| formula | symmetry | system | method | remark | result | expt. |
|---|---|---|---|---|---|---|
| BaIrRhO<sub>6</sub> | P312, #149 | neutral O interstitial, 27-atom supercell, referenced to the pure elements | vdW-DF-C09 | doubtful: it includes the strain energy of another functional's geometry | formation energy 0.37 eV | - |
| CrSeBr | P3m1 | - | HSEsol | - | magnetization M 1.00 μB/atom | - |
| WMo<sub>2</sub>Pt | Amm2, #38 | Nb on the Mo site (site 2 of 3), substituted fraction x = 1/16 | r2SCAN | - | N(E) within ~0.4 eV of E<sub>F</sub> 0.798 states/eV per atom | - |
| hexagonal KLiSO<sub>4</sub> | - | neutral missing O atom (2-fold site), 42-atom supercell, referenced to the pure elements | r2SCAN | - | formation energy 3.31 eV | - |
| Ba<sub>2</sub>Pd<sub>3</sub>AgIn<sub>4</sub> | C222, #21 | neutral missing Pd atom (4-fold site), simulation box of 30 atoms | r2SCAN | - | N(E) within ~0.4 eV of E<sub>F</sub> 0.585 states/eV per atom | - |
| BaAu<sub>2</sub>In | R-3m, #166 | La on the Ba site, substituted fraction x = 1/8 | PBEsol | - | N(E) within ~0.4 eV of E<sub>F</sub> 0.572 states/eV per atom | - |
| In2Al2As3Sb | P3m1 | Te substituting for Sb, 1 in 4 | PBEsol | - | calculated largest eigenvalue gap in the neighborhood of the Fermi level 0.216 eV; calculated energy gap between occupied and unoccupied states 0.000 eV | - |
| HfNb2P | Cmcm | - | HSE06 | doubtful: it includes the strain energy of another functional's geometry | heat of formation -0.92 eV/atom | - |
| M-GdNbO<sub>4</sub>(1 1 0) | - | 4.8-Å-thick slab | r2SCAN | - | E<sub>surf</sub> 1.16 J/m2 | - |
| Ti<sub>4</sub>CuAl<sub>3</sub>(11-20) | R3m, #160 | 7.1-Å-thick slab | HSE06 | - | work function Φ 3.50 eV | - |
| LaPtAs(1 1 0) | I4<sub>1</sub>md, #109 | 4.5-Å-thick slab | r2SCAN+SOC | doubtful: it includes the strain energy of another functional's geometry | E<sub>surf</sub> 1.04 J/m2 | - |
| Mg<sub>2</sub>ZnS<sub>2</sub>Se(1 0 0) | Cmc2<sub>1</sub>, #36 | 17.9-Å-thick slab | PET-MAD-S 1.6+D3(BJ) (machine-learned potential) | - | E<sub>surf</sub> 0.77 J/m2 | - |
| Ca<sub>2</sub>LaN<sub>2</sub> | R-3m, #166 | - | LDA | - | N(E) within ~0.4 eV of E<sub>F</sub> 0.241 states/eV per atom | - |
| Rb2Hg2SnI4 | I4/mmm | (101) surface, 6.3 Å film | r2SCAN | - | electron affinity χ 3.45 eV | - |
| Sc4In2AlN7 | C2/m | Pb substituting for Sc (site 2 of 2), 1 in 8 | HSE06 | doubtful: it includes the strain energy of another functional's geometry | substitutional energy 8.07 eV | - |
| rock-salt InP | - | Ag on the In site, substituted fraction x = 1/16 | PET-MAD-S 1.6 (machine-learned potential) | - | substitutional energy 1.31 eV | - |
| Ta<sub>3</sub>Nb<sub>3</sub>Pt<sub>2</sub> | R32, #155 | neutral Pt antisite on the Nb site, 32-atom supercell, referenced to the pure elements | r2SCAN+SOC | doubtful: it includes the strain energy of another functional's geometry | formation energy -0.41 eV | - |
| V<sub>2</sub>Ni<sub>3</sub> | Cmcm, #63 | - | r2SCAN | - | magnetization M 0.40 μB/atom | - |
| Ca<sub>4</sub>Ga<sub>2</sub>N(1 1 0) | I4<sub>1</sub>/amd, #141 | 8.4-Å-thick slab | HSE06 | - | N(E) within ~0.2 eV of E<sub>F</sub> 0.272 states/eV per atom | - |
| rock-salt LiI | - | - | HSE06 | - | calculated E<sub>g</sub> 5.32 eV | band gap = 6.0 eV |
| HfTi4N4 | I4/m | (001) surface, 6.3 Å film | EV93 | - | calculated E<sub>g</sub> 0.00 eV | - |
| Ba<sub>4</sub>H<sub>4</sub>Se<sub>4</sub>I<sub>3</sub>Br | Cm, #8 | - | LDA | doubtful: it includes the strain energy of another functional's geometry | heat of formation -1.34 eV/atom | - |
| In6NP5 | Pmm2 | Ge substituting for In (site 4 of 4), 1 in 12 | r2SCAN+rVV10 | doubtful | substitutional energy 0.95 eV | - |
| BeGeN<sub>2</sub>(0 1 0) | Pna2<sub>1</sub>, #33 | 5.9-Å-thick slab | HISS+SOC | - | calculated E<sub>g</sub> 4.56 eV | bulk BeGeN2 (Pmc21): band gap = 4.9 eV (powder, diffuse reflectance) |
| GaAl<sub>2</sub>As<sub>3</sub>(0 1 0) | Pmn2<sub>1</sub>, #31 | 12.1-Å-thick slab | HISS | doubtful: it includes the strain energy of another functional's geometry | E<sub>surf</sub> 0.89 J/m2 | - |
| Ga<sub>3</sub>Al<sub>2</sub>P<sub>4</sub>Sb | Cm, #8 | - | B3LYP | doubtful: the result may owe much to the strain of another method's geometry | calculated E<sub>g</sub> 0.58 eV | - |
| RbCdSbBr6 | P312, trigonal | - | r2SCAN | - | atomic volume 38.2 Å³/atom | - |
| Sr<sub>3</sub>Cu<sub>3</sub>Zn<sub>8</sub> | Immm, #71 | Al on the Zn site (4-fold site), 6.25% Al-doped | PBEsol | - | N(E) within ~0.4 eV of E<sub>F</sub> 0.453 states/eV per atom | - |
| HfPd2Cu | I4/mmm | - | SevenNet-0 (machine-learned potential) | - | atomic volume 15.7 Å³/atom | - |
| Cd<sub>2</sub>Zn<sub>5</sub>S<sub>6</sub>Se | R3m, #160 | neutral Se antisite on the Zn site (site 1 of 5), 42-atom supercell, referenced to the pure elements | LDA | doubtful: it includes the strain energy of another functional's geometry | formation energy 3.05 eV | - |
| Ba6Pt2Au | P-31m | neutral Ba vacancy, 27-atom cell, from the pure elements | HSE06 | doubtful: it includes the strain energy of another functional's geometry | formation energy 1.97 eV | - |
| Y2ZnSb4 | P-4m2 | neutral Sb vacancy (site 2 of 3), 28-atom cell | PBEsol | - | N(E) within ~0.4 eV of E<sub>F</sub> 0.339 states/eV per atom | - |